Simulation summary

Within PBEsol+DMFT, TiCoPtAl (space group F-43m) (+2.4% uniaxial strain along [001], other dimensions held) is found to have a calculated band gap of 0.00 eV. monoclinic Pd3Se4 (space group #12) was studied in HSE, where its density of states N(E) averaged over approximately E_F ± 0.2 eV equals 0.340 states/eV per atom. wurtz-stannite ZnCu2GeSe4 was studied in GW (G0W0@r2SCAN), where its calculated smallest direct gap equals 0.617 eV. In the lab, ZnCu2GeSe4 (I-4) shows a band gap of 1.38 eV (powder, diffuse reflectance). tetragonal Ni5Mn4 (space group #139) (biaxially strained by +3% in the (001) plane, cell otherwise fixed) was studied in r²SCAN (remark: not the ground state), where its density of states N(E) averaged over approximately E_F ± 0.2 eV equals 0.574 states/eV per atom, its spin polarization near E_F equals -43.23 % and its maximum spin magnetic moment on a single atom equals 3.835 μB. Within GGA-PBEsol, tetragonal NbW6Ta (space group #123) is found to have a bulk elastic modulus of 291 GPa. Within GGA-PBEsol, tetragonal SnAuPd2 (space group #123) is found to have a lowest Γ-point phonon frequency excluding acoustic modes (imaginary reported as negative) of 86.07 cm-1. Within r²SCAN, Lu2FeO4 (space group I4/mmm) is found to have a net spin moment of 0.47 Bohr magnetons per atom. Within HSE12, cubic MoBaS3 (space group #221) is found to have a calculated band gap of 0.00 eV. Within TASK, LaClAt2 (space group R3m) (+3% biaxial strain in the (0001) plane) is found to have a calculated band gap of 2.50 eV. Within HSE, Cu3Sn (space group P63/mmc) is found to have a calculated band gap of 0.00 eV. Measurements on Cu3Sn (phase not stated) find a band gap of 0 eV (a metal, no gap). tetragonal CdSiN2 (space group #122) (-1.2% isotropic strain within the (001) plane) was studied in HSE, where its cell volume per atom equals 11.7 Å³ per atom. Within r²SCAN, trigonal Ti6O (space group #162) (-3.6% isotropic strain within the (11-20) plane) (remark: doubtful) is found to have a strain-induced change in total energy of 33.23 meV atom⁻¹. Within HSE, tetragonal CuPt6Sb (space group #123) (P4/mmm-type order, 67% pairs of dissimilar atoms) is found to have a calculated band gap of 0.00 eV. Within r²SCAN, hexagonal Cu6Pt3NiSc6 (space group #174) is found to have a density of states N(E) averaged over approximately E_F ± 0.4 eV of 0.650 states/eV per atom. monoclinic Au2AgCsSe2 (space group #12) was studied in DD-RSH-CAM, where its calculated band gap equals 3.32 eV. Within MEAM (force field), MoPt3 (space group Pmmm) is found to have a bulk elastic modulus of 282 GPa. monoclinic Cu2Au8Mn (space group #12) (+0.75% isotropic strain within the (100) plane) was studied in r²SCAN, where its cell volume per atom equals 16.4 Å³ per atom. Within MACE-MPA-0 (machine-learned potential), hexagonal BiPd2Te (space group #187) is found to have a stiffness matrix element C44 of 24.72 GPa, a Hill-averaged Poisson ratio of 0.372, an isotropic aggregate V_P of 3.341 km s⁻¹, a transverse wave speed c_T in a polycrystalline solid of 1.506 km s⁻¹ and a Debye temperature from elastic wave velocities of 178.6 K. Within MACE-MPA-0 (machine-learned potential), trigonal AlIn3NP3 (space group #156) is found to have an isotropic shear modulus μ (Hill approximation) of 34.29 GPa, a Hill-averaged Young's modulus of 89.78 GPa, a stiffness matrix element C11 of 130.8 GPa, a stiffness matrix element C12 of 62.85 GPa, a stiffness matrix element C13 of 44.85 GPa and a stiffness matrix element C33 of 139.6 GPa. Within Hartree-Fock, trigonal ZnHg2Cd3Te6 (space group #156) (+1.6% isotropic strain within the (0001) plane) is found to have a calculated smallest direct gap of 6.315 eV. Within PET-OMat-S (machine-learned potential), monoclinic MgNa4Si2Se6 (space group #5) is found to have a cell volume per atom of 24.4 Å³ per atom. Within r²SCAN, HgZn4S2Se3 (space group R3m) (-0.8% biaxial strain in the (10-10) plane) is found to have a calculated smallest direct gap of 1.252 eV. Within r²SCAN, Ti4Mo3 (space group Cm) is found to have a shortest center-to-vertex distance in the Mo coordination polyhedron of 2.583 Å and a largest Mo–ligand distance in the first coordination shell of 3.358 Å. Within PBEsol+DMFT, orthorhombic NiLa2Sb (space group #62) is found to have a maximum PM-phase persistent d-shell moment of 0.066 μB, a max. instantaneous d moment of 1.024 μB and a QP mass enhancement of 1.090. orthorhombic Ni5Co (space group #38) was studied in GGA-PBEsol, where its cell volume per atom equals 10.4 Å³ per atom. Within r2SCAN+rVV10, Ge2N2O (space group Imm2) (+2% biaxial strain in the (100) plane, other dimensions held) is found to have a calculated band gap of 3.00 eV. C14H12N2Se4 (space group P-1) was studied in rVV10, where its cell volume per atom equals 11.2 Å³ per atom. Within HSE, Ni8Bi2P (space group Immm) is found to have a density of states N(E) averaged over approximately E_F ± 0.4 eV of 0.470 states/eV per atom. Within LAK, tetragonal SnNiLa2O6 (space group #123) is found to have a maximum spin magnetic moment on a single atom of 1.703 μB. monoclinic Re2Lu2C3 (space group #12) was studied in GGA-PBEsol, where its density of states N(E) averaged over approximately E_F ± 0.2 eV equals 0.350 states/eV per atom. Within TM, tetragonal RhTi (uniaxially strained by +3% along [001]) (remark: doubtful: the average over energy may be far from the value at the Fermi level itself, and can even change the other way) is found to have a density of states N(E) averaged over approximately E_F ± 0.2 eV of 1.185 states/eV per atom. trigonal Ge8SiC7 (space group #156) was studied in rVV10, where its calculated band gap equals 0.00 eV.